With r2SCAN+rVV10, we obtain for GeSn2ZnO4 (Imm2) (at 3 GPa) an atomic volume of 14.8 Å³/atom.

With DFT-PBEsol, we obtain for Ta6VC7 (Immm) an atomic volume of 10.7 Å³/atom.

With DFT (r2SCAN), we obtain for Hf4PtZn (C2/m) an average of the 12 shortest interatomic distances from the Zn site of 3.000 Å.

Calculations on Pt2GeSi (P21/m) (+1.5% (010) biaxial strain) with RPBE yield a DOS within ~0.2 eV of E_F of 0.274 states/eV per atom.

With DFT (LDA), we obtain for ZrPtS4 (P-1) a conduction-band effective mass of 0.85 m_e.

With DFT-PBEsol, we obtain for TaW5Mo2 (Pm) (-2% (010) biaxial strain) a calculated band gap of 0.00 eV.

With DFT-PBE, we obtain for ZnGa2S4 (P-42m) an atomic volume of 21.6 Å³/atom.

Calculations on HfZr4O10 (I4/mmm) (-2.25% (001) biaxial strain) with DFT-PBEsol yield an atomic volume of 10.4 Å³/atom.

With DFT-PBE, we obtain for PdNi3 (Cmmm) (-0.5% axial strain in the [001] direction) a longest Ni bond length in the first coordination shell of 2.607 Å and a mean transverse strain ε_trans of 0.158 %.

With SCC-DFTB (tight binding), we obtain for 4H-carbon (+0.8% axial strain in the [0001] direction) a calculated minimum direct band gap of 6.713 eV. Experimentally, unstrained C (diamond, Fd-3m) has a smallest direct gap of 7.3 eV (298 K).

Calculations on Cd3ZnS4 (P-43m) (under an applied pressure of 6 GPa) with DFT-PBEsol yield a calculated band gap of 1.42 eV.

With DFT-PBE, we obtain for La2RuCuSb4 (P-4m2) (-1% (100) biaxial strain) a unit cell dimension c of 10.14 Å, a D_calc of 7.646 g cm⁻³, a mean NN distance of 2.943 Å, a shortest Sb–X distance (X in the first shell) of 2.641 Å, a longest Sb bond length in the first coordination shell of 3.408 Å and a strain along the (100) plane normal of 1.009 %.

Calculations on Zn4TeSe3 (P-43m) with HSE06@PBE yield a calculated minimum direct band gap of 2.051 eV.

With SevenNet-0 (machine-learned potential), we obtain for anatase titanium(IV) oxide (I41/amd) an elastic stiffness constant C44 of 41.44 GPa, a ν (Hill average) of 0.373, an isotropic aggregate V_P of 8.028 km s⁻¹, a transverse wave speed c_T in a polycrystalline solid of 3.607 km s⁻¹ and an elastic Debye temperature θ_D of 533.0 K. In the lab, TiO2 (phase not stated) shows a transverse speed of sound of 5.15 km/s (isotropic average) and a Debye temperature of 781 K (298 K, from elastic constants, sound velocities). In the lab, TiO2 (rutile, P42/mnm) shows a Poisson's ratio of 0.28 and a longitudinal speed of sound of 9.2 km/s (single crystal, 298 K, Hill average from single-crystal constants, Brillouin scattering).

With DFT-PBE, we obtain for beta-quartz silicon(IV) oxide a conduction-band effective mass of 0.51 m_e. When SiO2 (amorphous) is measured, the electron mass is 0.5 m_e (film, tunnelling effective mass, thermally grown thin oxide, Fowler-Nordheim tunnelling).

Calculations on WMoS2Se2 (P-6m2) with GW (G0W0@PBE) (remark: doubtful) yield a calculated band gap of 1.23 eV. As measured, WMoS2Se2 (alloy, P63/mmc) has an optical gap of 1.74 eV (nanostructure, UV-Vis absorbance).

Calculations on NaBrF2 (R-3m) with MS2 (remark: doubtful) yield a reciprocal of the direction-averaged inverse hole effective mass of 2.735 m_e.

With DFT-PBEsol, we obtain for WCo2Al (Fm-3m) (ferromagnetic (111) sheets with alternating magnetization) a net magnetization of 0.00 μ_B/atom.

With DFT-PBE, we obtain for RhPt2Pd2Au3 (P2/m) (biaxially strained by -3% in the (001) plane, cell otherwise fixed) a mean NN distance of 2.737 Å, a shortest Au–X distance (X in the first shell) of 2.743 Å and a longest Au bond length in the first coordination shell of 2.885 Å.

With PET-MAD-S 1.6+D3(BJ) (machine-learned potential), we obtain for cubic trisilicon tetranitride a modulus of rigidity (Hill average) of 262.6 GPa, a Young's modulus (Voigt–Reuss–Hill average) of 608.2 GPa, an elastic stiffness constant C11 of 538.5 GPa, an elastic stiffness constant C12 of 175.8 GPa, an elastic stiffness constant C44 of 336.4 GPa and a ν (Hill average) of 0.158. In the lab, it shows a shear modulus of 148 GPa (γ, spinel, nanoindentation), a Young's modulus of 583.8 GPa (cubic spinel (gamma), ceramic, Brillouin scattering) and a Poisson's ratio of 0.28 (γ, 298 K).

With HSE06@PBE, we obtain for GaIn2BP4 (Pm) (applied [010]–[001] shear of +4.5%) a calculated minimum direct band gap of 0.794 eV.

With DFT-PBEsol, we obtain for LuTaCl8 (P2) (remark: doubtful: it includes the strain energy of another functional's geometry) a ΔH_f of -1.81 eV per atom.

Calculations on L21 FeCo2Si (-0.5% (001) biaxial strain) with MACE-MPA-0 (machine-learned potential) yield an atomic volume of 11.0 Å³/atom.

Calculations on GeSiC2 (P-6m2) with rev-vdW-DF2 yield an atomic volume of 15.1 Å³/atom.